DFT results

We ran PW91 on cubic cadmium sulphide [F-43m] (ε = +3% along [001], all other strain components zero) and found that its theoretical band gap is 0.88 eV. As measured, unstrained CdS (sphalerite, F-43m) has a band gap of 2.42 eV (298 K).

We ran PBE+D3+SOC on GeSiO4 [Cmmm] (+3% shear strain between [001] and [010]) and found that its theoretical band gap is 2.48 eV.

We ran PBE0@PBE on O4 Si1 Sn1 [I41/a] and found that its theoretical band gap is 4.20 eV.

When KMnS2 [C2/c] (+1.6% uniaxial strain along [100]) is calculated with HSEsol, the theoretical band gap is 0.63 eV.

When Ge1 S4 Sb2 [R3m] (-1.6% biaxial strain parallel to (0001)) is calculated with DFT (LDA), the theoretical band gap is 0.00 eV.

When AuI2Cl [Cmcm] (at 1.5 GPa) is calculated with DFT-r2SCAN, the theoretical band gap is 0.25 eV.

We ran DFT-HSE06 on Al3InSb4 [P-43m] and found that its theoretical band gap is 1.45 eV.

When K3OCl [Pm-3m] is calculated with GW (G0W0 from PBE), the theoretical band gap is 2.83 eV.

When Cd1 Hg1 I4 [P-4m2] is calculated with HSE06@PBE, the theoretical band gap is 2.37 eV.

We ran DFT-PBEsol on As2 Ba1 Ni2 [C2/m] (+1.6% biaxial strain parallel to (001)) and found that its theoretical band gap is 0.00 eV. As measured, unstrained As2 Ba1 Ni2 (C2/m) has a band gap of 0 eV (a metal, no gap).

When C1 O4 Si1 [C2] (under 7.5 GPa pressure) is calculated with DFT-PBEsol, the theoretical band gap is 4.63 eV.

When Ga2 In1 N3 [Cm] (-1.5% biaxial strain parallel to (001)) is calculated with PBE+D3(BJ), the theoretical band gap is 0.77 eV.